Calculated properties

Crystal	Symmetry	System	measured	Functional	Atomic volume [A^3/atom]
monoclinic lutetium pyrogermanate	C2/m	-	Lu2Ge2O7 (P41212): volume = 12.43 Å³/atom (diffraction)	GGA-PBEsol	13.6
SrCa3Zn2	P4mm	-	-	PET-OMat-S (machine-learned potential)	32.2
trigonal RaInO₆I	P312	-	-	r2SCAN meta-GGA	16.8
HfRu2Ge	Fm-3m	-	-	r2SCAN meta-GGA	15.0
cubic CuAl₃	Pm3̄m	-	-	AM05	14.7
hexagonal lanthanum yttrium oxide	P6̄m2	-	-	MS0	20.5
orthorhombic In₃AlP₄	Pmm2	-	-	SCAN+rVV10	24.0
cubic Li₃Sn	Fm3̄m	pressure: 3 GPa	-	BEEF-vdW	16.2